Computed values

At the rev-vdW-DF2 level, Sn2P2S6 (#148) shows a formation energy from the elements of -0.3 eV/atom.
At the r²SCAN level, cerium aluminum silicide (CeAl2Si2) (#164) shows a formation energy from the elements of -0.4 eV/atom.
Experiment gives SrCuN (Pnma) a volume of 17.92 Å³/atom (diffraction). According to r²SCAN, strontium copper nitride (SrCuN) (#63) has a V/N of 19 Å³ per atom.
At the PBE level, cesium lithium gallium sulfide (Cs2Li3GaS4) (#21) shows a V/N of 24 Å³ per atom.
According to r2SCAN+rVV10, intermetallic EuZnBi2 (#139) has a density ρ of 9.61 g/cm^3, an E_hull (compound itself excluded from the hull) of 33 meV atom⁻¹, a cohesive energy of 2.85 eV/atom and a N(E_F) of 0.35 per eV per atom.
At the r²SCAN level, MgAlF5 (Immm) shows a net magnetization of 0.0 Bohr magnetons per atom.
At the r2SCAN+U level, SrCoSi2O6 (#15) shows a net magnetization of 0.0 Bohr magnetons per atom.
At the r²SCAN level, lanthanum rhodium boride (LaRh3B2) (#191) shows a formation energy from the elements of -0.7 eV/atom.
At the r²SCAN level, intermetallic TiNb2Sn (#131) shows a density ρ of 7.92 g/cm^3, a cohesive energy of 5.45 eV/atom and a N(E_F) of 1.15 per eV per atom.
At the r²SCAN level, calcium gallium nitride (CaGa3N3) (#156) shows a density ρ of 5.44 g/cm^3, an E_hull (compound itself excluded from the hull) of 31 meV atom⁻¹ and a cohesive energy of 4.28 eV/atom.
At the r2SCAN+U level, Cs3NiO2(O2)2 (#2) shows a calculated min. direct gap of 0.78 eV.
At the PBE level, Cu4Be3B3S10 (C2) shows a density ρ of 3.58 g/cm^3, an E_hull (compound itself excluded from the hull) of 9 meV atom⁻¹, a cohesive energy of 4.27 eV/atom and a N(E_F) of 0.51 per eV per atom.
According to HSE06, Sr3N2Te (#62) has a calculated min. direct gap of 0.56 eV and a density ρ of 4.66 g/cm^3.
At the r²SCAN level, intermetallic Cs4Na2Tl2Pb7 (#5) shows a density ρ of 5.70 g/cm^3 and an E_hull (compound itself excluded from the hull) of 28 meV atom⁻¹.
At the optB86b-vdW level, AuPS4 (#2) shows a net magnetization of 0.0 Bohr magnetons per atom.
According to HSE06, ZrNbI4Br (P-1) has a calculated band-gap energy of 1.5 eV.